Simulation summary

formula, symmetry, functional, bulk modulus [GPa], measured
Zr5Ge3, No. 140, r2SCAN, 127, -
YAgTeS, No. 156, r2SCAN+rVV10, 61, -
ordered Hf0.5Zr0.5Cr2, No. 216, PBEsol, 200, -
MnWO4, P2/c, r2SCAN+U, 139, "bulk modulus = 131 GPa (single crystal, high-pressure single-crystal diffraction of Macavei and Schulz)"